Calculations on CsIO3 (R3m) with DFT (r2SCAN) yield a direction-averaged optical dielectric constant of 3.191, a directionally averaged long-wavelength refractive index of 1.786 and an optical birefringence (extraordinary minus ordinary) of -0.115.
Calculations on TaNbW10 (P-1) with rVV10 yield a D(E) averaged from about 0.4 eV below to about 0.4 eV above EF of 0.396 states/eV per atom.
Calculations on Ni2In3Sn (Fmm2) with PBEsol+DMFT yield a largest lasting magnetic moment of any d shell in the paramagnetic regime of 0.044 Bohr magnetons, a largest unscreened (instantaneous) d-shell local moment of 0.961 Bohr magnetons and a quasiparticle mass enhancement of 1.158.
Calculations on MgTe (R3m) (-0.5% isotropic strain within the (0001) plane) with DFT (PBEsol) yield a volume per atom of 33 A^3/atom. Measurements on unstrained MgTe (P63mc) find a volume of 33.00 Å³/atom (diffraction).
Calculations on ScW5 (P2/m) with DFT (r2SCAN) yield a volume per atom of 16 A^3/atom.
Calculations on Cd4S2SeTe (I-42m) with DFT (PBEsol) yield a volume per atom of 28 A^3/atom.
With DFT (r2SCAN), we obtain for BeO (F-43m) (remark: without LO-TO splitting) a highest Γ-point phonon frequency of 726 cm⁻¹. In the lab, BeO (bromellite, P63mc) shows a highest zone-centre phonon of 1097 cm⁻¹ (Raman).
Calculations on CuIn4AlTe8 (P-42m) with DFT (PBEsol) yield a c13 of 23.17 GPa, a c33 of 43.01 GPa, a c44 of 21.92 GPa, a Poisson's ratio from the Hill-averaged bulk and shear moduli of 0.271, a polycrystalline longitudinal sound velocity of 2.948 km/s and a transverse sound velocity vt of the polycrystalline aggregate of 1.653 km/s.
Calculations on Mg2Pb3S3Se2 (R-3m) (-1% biaxial strain in the (10-10) plane) with DFT (r2SCAN) yield a strain energy Es of 1.586 meV/atom and a mean biaxial stress (tension positive) of -1.062 GPa.
With DFT (r2SCAN), we obtain for Ge4SnSSe4 (R3m) (remark: without LO-TO splitting) a highest Γ-point phonon frequency of 257 cm⁻¹.
Calculations on TaAlRu3 (Cmcm) with DFT (r2SCAN) yield an E_f of -0.5 eV atom⁻¹.
Calculations on Rb2PdF2I2 (Pmm2) with hybrid DFT (HSE06) yield a calculated Eg of 1.7 eV.